First-principles data

optB88-vdW predicts that LaHf2Al4 in I4/mmm has an average volume per atom of 21.3 Å3/atom.
MACE-MPA-0 (machine-learned potential) predicts that NbZrTa2N4 in Pmm2 has an average volume per atom of 11.1 Å3/atom.
SOGGA gives NbRu2RhAl2 in P4mm an average volume per atom of 13.9 Å3/atom.
DFT (PBEsol) predicts that Sc4Al3N7 in R-3m has an average volume per atom of 9.9 Å3/atom.
TM predicts that Ta3Co5 in Cmmm has an average volume per atom of 12.9 Å3/atom.
DFT (PBEsol) predicts that SrRh2GeAs in Fmm2 has an average volume per atom of 18.6 Å3/atom.
HSE06 hybrid DFT predicts that MgMoSe4 in P2/c has an average volume per atom of 23.4 Å3/atom.
WC gives InGaPSb in Pmm2 an average volume per atom of 27.3 Å3/atom.
HSE06 hybrid DFT gives NbRh2Zn in Fmmm an average volume per atom of 14.4 Å3/atom.
PBEsol0 predicts that KO3At in R3c has an average volume per atom of 16.2 Å3/atom.
HSE06 hybrid DFT predicts that Ga3AlN4 in Cm has an average volume per atom of 11.8 Å3/atom.
DFT (PBEsol) predicts that SrAlGaS4 in I222 has an average volume per atom of 22.8 Å3/atom.
HISS gives L12-ordered Au3Cu (+2% biaxial strain in the (110) plane) an average volume per atom of 16.6 Å3/atom. Experimentally, unstrained Au3Cu (Pm-3m) has a volume of 17.07 Å³/atom (diffraction).
DFT (PBEsol) predicts that ScZrSnC in P-3m1 has an average volume per atom of 17.7 Å3/atom.
r²SCAN+D3(BJ) gives ScPd2ZnGa2 in P-3m1 an average volume per atom of 15.7 Å3/atom.
DFT (PBEsol) predicts that Mn5Si in Cmmm (at 8 GPa) has an average volume per atom of 10.3 Å3/atom.
r²SCAN-L gives Sc3Ni2Zn in P4/mmm (+2.4% biaxial strain in the (100) plane) an average volume per atom of 17.0 Å3/atom.
GFN1-xTB (tight binding) predicts that B3N2As in P3m1 (at 6 GPa) has an average volume per atom of 8.2 Å3/atom.
PET-OMat-S (machine-learned potential) predicts that Cu2HgSnSTe3 in Cm (at 1.5 GPa) has an average volume per atom of 27.7 Å3/atom.
MS1 predicts that YLuO2H2 in P-4m2 has an average volume per atom of 11.8 Å3/atom.
HSE06 hybrid DFT predicts that Cd3Zn3S2Te4 in Cm (+1.5% biaxial strain in the (001) plane) has an average volume per atom of 29.3 Å3/atom.
DFT-LDA gives Ca2AuZn3 in R-3m an average volume per atom of 18.5 Å3/atom.
LAK gives Ti2TaPd in P4/mmm an average volume per atom of 17.3 Å3/atom.
DFT (PBEsol) predicts that Sc2RuIn in P4/mmm (at 1.5 GPa) has an average volume per atom of 18.6 Å3/atom. Experiment gives Sc2RuIn (P4/mmm) at ambient pressure a volume of 19.23 Å³/atom (293 K, diffraction).